* LiNbN₂ [R-3m, rhombohedral]: PET-OMat-S (machine-learned potential) V/N 10.6 Å³ per atom
* C15 NaPt2 [Fd-3m]: PET-OMat-S (machine-learned potential) V/N 18.1 Å³ per atom; vs experiment: volume 17.45 Å³/atom (diffraction)
* VTaC₂ [R-3m, rhombohedral], ε_[0001] = +1.5%, uniaxial: DFT-PBE V/N 10.3 Å³ per atom
* FeCoAgPb [F-43m, cubic], under an applied pressure of 12 GPa: DFT-PBE V/N 15.2 Å³ per atom
* TaPtS₂Se₂ [P-3m1, trigonal]: PBE+D3(BJ) V/N 19.6 Å³ per atom
* Co₂WReO₈ [P2, monoclinic]: SevenNet-l3i5 (machine-learned potential) V/N 11.4 Å³ per atom
* Ti₂PtPdSi₄ [Pm, monoclinic], under an applied pressure of 2.5 GPa: MACE-MPA-0 (machine-learned potential) V/N 14.3 Å³ per atom
* Zr5C2O3 [R-3m]: MACE-MPA-0 (machine-learned potential) V/N 12.7 Å³ per atom